Calculated properties

indium tin molybdenum oxide (In₂SnMoO₈) in Cmmm by r²SCAN -> energy above hull 84 meV/atom, cohesive energy 4.90 eV/atom, density 6.43 g/cm³, formation energy with spin-orbit coupling -1.859 eV/atom
SrP2O6 in C2/c by r²SCAN -> volume 14.3 Å³ per atom; vs measured: SrP2O6 (P21/c): volume = 13.76 Å³/atom (diffraction)
scandium hafnium carbide (ScHf₃C₄) in P2/c by r²SCAN -> interband ε2 (0.5 eV) 46, interband ε2 (0.75 eV) 23, interband ε2 (1 eV) 24, interband ε2 (1.25 eV) 19, interband ε2 (1.5 eV) 15, interband ε2 (2 eV) 11
La2MoO6 in I-42m by r²SCAN -> gap slope with pressure -10.8 meV/GPa, calculated gap slope with log volume 1.15 eV, calculated least direct gap slope with log volume 1.13 eV, hydrostatic bulk modulus 107 GPa